Sr2PH (space group P4/mmm, tetragonal), fixed Sr2AsH cell by DFT-HSE06 (remark: doubtful: the step to a band edge, which was taken from another method's bands, may not hold here) => calculated band gap 0.42 eV
tetragonal Ruddlesden-Popper Sr3Hf2O7 by DFT (LDA) => calculated band gap 3.46 eV
WAs2 (tungsten diarsenide) (space group C2/m, monoclinic) by PW91 => calculated band gap 0.00 eV
GaIn2Sb2As (space group P3m1, trigonal) by DFT-HSE06 => calculated band gap 0.00 eV
ordered ZnS0.5Se0.5 (space group P-4m2, tetragonal), -1% (001) biaxial strain by HSE06@PBE => calculated band gap 2.52 eV
Sb6Se2Te7 (space group C2/m, monoclinic) by r2SCAN+D3(BJ) => calculated band gap 0.34 eV
ordered W0.5Mo0.5S1.5Te0.5 (space group P3m1, trigonal), -1.5% (0001) biaxial strain by DFT (LDA) => calculated band gap 0.45 eV
TiGeO4 (space group P21/c, monoclinic), fixed SnGeO4 cell by HSEsol => calculated band gap 2.82 eV
In2AlSb3 (space group I-4m2, tetragonal), +1% (001) biaxial strain by HSE06@PBE => calculated band gap 0.68 eV
La2TiO5 (space group Pnma), +0.8% uniaxial strain along [100] by r2SCANh => calculated band gap 4.73 eV
MgZn6O7 (space group Imm2, orthorhombic), biaxially strained by +3% in the (001) plane, cell otherwise fixed by DFT-PBE => calculated band gap 0.79 eV
Si3N4 (silicon nitride) (space group P31c, trigonal), fixed Ge3N4 cell by HSE06@PBE => calculated band gap 4.62 eV; vs expt.: unstrained Si3N4 (P31c): optical gap = 5.6 eV (powder, diffuse reflectance edge)
Ge3Sn3N8 (space group P-6) by DFT-PBEsol => calculated band gap 0.50 eV
CaHCl (calcium hydride chloride) (space group P4/nmm, tetragonal) by GW (G0W0 from LDA) => calculated band gap 6.19 eV
ordered Ga0.4Al0.6P0.6As0.4 (space group Imm2, orthorhombic) by rSCAN => calculated band gap 1.81 eV
LaYAl2O6 (space group R32, rhombohedral) by GW (G0W0 from PBE) => calculated band gap 6.84 eV
BaSnO2 (space group Pma2, orthorhombic) by HSE06@PBE => calculated band gap 2.61 eV
HfTi3MoN5 (space group R3m, rhombohedral) by DFT-r2SCAN => calculated band gap 0.00 eV
kesterite Cu2ZnGeTe4 by DFT-HSE06 => calculated band gap 0.53 eV
ScBN2 (space group P3m1, trigonal) by GW (G0W0 from PBE) => calculated band gap 2.91 eV
cubic SrVO3, -0.5% (111) biaxial strain by DFT-PBEsol => calculated band gap 0.00 eV
Au3InSb (space group P2/m, monoclinic), uniaxially strained by -3% along [001] by DFT-PBEsol => calculated band gap 0.00 eV
ordered W0.5Mo0.5O3 (space group Cmm2, orthorhombic), uniaxially strained by +3% along [001] by HSE06@PBE => calculated band gap 2.47 eV
KScZr2O6 (space group Amm2, orthorhombic), fixed KScTi2O6 cell by HSE06+D3(BJ) => calculated band gap 5.40 eV
MoNbS3Se (space group P-6m2, hexagonal) by PBE+D3(BJ) => calculated band gap 0.00 eV
ordered Sn0.25Si0.75 (space group R3m, rhombohedral), biaxially strained by +1.5% in the (0001) plane, cell otherwise fixed by DFT-PBEsol => calculated band gap 0.00 eV
ZrSi2C3 (space group P3m1) by DFT-PBE => calculated band gap 0.83 eV
In2GaAl3N6 (space group Cm, monoclinic), +4.5% shear, axes [100] and [010] by HSE06@PBE => calculated band gap 2.77 eV
Al3BN4 (space group P-43m), +1.2% biaxial strain in the (001) plane by HSE06@PBE => calculated band gap 4.51 eV
ZrTaSiPb (space group Pmmm, orthorhombic), P = 12 GPa by DFT (LDA) => calculated band gap 0.00 eV
Rb4GeS4 (space group P-43m, cubic), biaxially strained by -4.5% in the (001) plane, cell otherwise fixed by HSE06@PBE => calculated band gap 3.72 eV
ordered Sn0.5Si0.5O2 (space group C2221, orthorhombic), uniaxially strained by +2.4% along [100] by HSE06@PBE => calculated band gap 4.72 eV